Crystal; Space group; Case; Method; Remark; Result; observed
CdSnGe₂O₇; C2; -; PBEsol; -; average volume per atom 13.0 A^3/atom; -
SnSi5C6; P3m1; -4.5% uniaxial strain along [0001], other dimensions held; PBEsol; -; "⟨dNN⟩ 1.850 angstrom; d_min(Si–first shell) 1.795 angstrom; largest Si–ligand distance in the first coordination shell 1.909 angstrom"; -
orthorhombic magnesium silicon nitride; Pna2₁; +1% biaxial strain in the (010) plane; PBE; -; "unit-cell edge length a 5.362 angstrom; cell length b 6.443 angstrom; c-axis length 5.077 angstrom; density ρ 3.045 g/cm^3; ⟨dNN⟩ 1.841 angstrom; d_min(N–first shell) 1.749 angstrom"; "MgSiN2 (Pna21): a = 5.272, b = 6.473, c = 4.986 Å (300 K, time-of-flight neutron powder diffraction, on the paper's own axes); unstrained MgSiN2 (Pna21): density = 3.12 g/cm³ (X-ray density, X-ray powder diffraction)"
HfTiN; Pmn2₁; -1.2% biaxial strain in the (010) plane; PBE; -; average DOS within approximately ±0.2 eV of the Fermi level 0.448 states/eV per atom; -
ordered Hg₀.₅Zn₀.₅Se; P3m1; +1.5% shear strain between [11-20] and [1-100]; PBEsol; -; min. optical phonon freq. at Γ (imag. as negative) 28.38 1/cm; -
TaTiCN; R3m; -; PBEsol; -; average volume per atom 10.2 A^3/atom; -
α-trisilicon tetranitride; -; +1.5% biaxial strain in the (0001) plane, other dimensions held; PBEsol; -; effective mass of electrons 0.73 mₑ; Si3N4 (amorphous): electron mass = 0.5 m_e (film, approximate value)
SnGeSb₄Te₈; -; atomically thin sheet; PBEsol; doubtful: it includes the strain energy of another functional's geometry; formation energy from the elements -0.10 eV/atom; -
TiWVN₃; Imm2; -; PET-OMat-S (machine-learned potential); -; min. optical phonon freq. at Γ (imag. as negative) -176.9 1/cm; -
HfTa₃C₂N₂; P3m1; -0.8% uniaxial strain along [0001]; RPBE; -; calculated energy gap 0.00 eV; -
HfZr3SSe7; P3m1; -; HSE06@PBE; -; calculated energy gap 0.97 eV; -
HfTaAlC; P6₃mc; -; TPSS; doubtful: it includes the strain energy of another functional's geometry; E − E(P3̄m1 order, 0% unlike pairs) -32.49 meV per atom; -
Zn₂NBr; Pnma; +2.4% biaxial strain in the (100) plane, other dimensions held; PBE; -; "⟨dNN⟩ 2.109 angstrom; d_min(N–first shell) 1.913 angstrom; largest N–ligand distance in the first coordination shell 1.965 angstrom"; -
ordered GeS₁.₅Se₀.₅; P3m1; -; PBE+D3(BJ); doubtful: the cell is unstable against strain in DFT; "elastic stiffness constant C44 10.45 GPa; Poisson's ratio (Hill) 0.401"; -
PbAl2HfO6; P4/mmm; at 6 GPa; HSE06@PBE; -; calculated smallest valence-to-conduction band gap at the same k-point 4.133 eV; -
rhombohedral Al4C3; R-3m; +1% uniaxial strain along [0001]; PBEsol; -; calculated smallest valence-to-conduction band gap at the same k-point 1.930 eV; -